Calculated properties

Within OFR2, monoclinic Ga2Al2N3As (#6) is found to have an average DOS within approximately ±0.4 eV of the Fermi level of 0.030 states/eV per atom.
monoclinic Cu2HgSiSeS2Te (#8) (uniaxial strain ε = -1% along [100]) was studied in PBEsol, where its calculated smallest direct gap equals 0.330 eV.
ZnGaAsS (R3m) (+2.25% biaxial strain in the (0001) plane, other dimensions held) was studied in vdW-DF-cx, where its calculated bandgap equals 0.93 eV.
SrSc2In3 (P4/mmm) was studied in PET-MAD-S 1.6 (machine-learned potential), where its elastic constant C44 equals 38.65 GPa and its Poisson's ratio (Voigt–Reuss–Hill average) equals 0.363.
cubic BaMg3Se4 (#221) was studied in vdW-DF3-opt1, where its ΔH_f equals -1.23 eV/atom.
Measurements on unstrained CaMoO4 (I41/a) find a volume of 12.98 Å³/atom (diffraction). scheelite-type CaMoO4 (I41/a) (+1% biaxial strain in the (001) plane) was studied in MACE-MPA-0 (machine-learned potential), where its volume equals 14.0 Å3/atom.
tetragonal MgCdO2 (#122) was studied in r2SCAN (remark: without LO-TO splitting), where its top zone-centre optical mode equals 550 cm^-1.
PbBiVO5 (P-1) (-1% uniaxial strain along [001]) was studied in r2SCAN, where its static dielectric constant equals 22.1.
Within HSE06, cubic AuZnGe (#216) is found to have a frequency of the lowest Γ-point optical mode (negative values denote imaginary frequencies) of 130.9 cm^-1.
Within MS-PBEl, trigonal HfCrSi2C4 (#156) is found to have a volume of 12.0 Å3/atom.
Within r2SCAN, Na6OTe2 (P-3m1) is found to have a cell length a of 6.807 Å, a c-axis lattice parameter of 5.186 Å, a density ρ of 3.265 g/cm^3 and a nearest-neighbor distance averaged over all atoms of 2.487 Å.
rhombohedral Zn2TiGeO6 (#146) was studied in r2SCAN, where its volume equals 9.8 Å3/atom.
Within SevenNet-l3i5 (machine-learned potential), monoclinic Rb2InAlS4 (#10) is found to have a volume of 24.1 Å3/atom.
Within PBEsol+DMFT, MgNi2Zn3 (P6/mmm) (on the lattice of MgPd2Zn3) is found to have a calculated bandgap of 0.00 eV.
Within HISS, cubic LaCaAuAg (#216) is found to have an elastic constant C44 of 22.73 GPa, a Poisson's ratio (Voigt–Reuss–Hill average) of 0.319, a polycrystalline longitudinal sound velocity of 3.283 km/s, a speed of sound (shear waves, polycrystal) of 1.693 km/s and a θ_D from elastic constants of 189.4 K.
Within HSE06, cubic MgNbCu4 (#216) (remark: without LO-TO splitting) is found to have a top zone-centre optical mode of 322 cm^-1.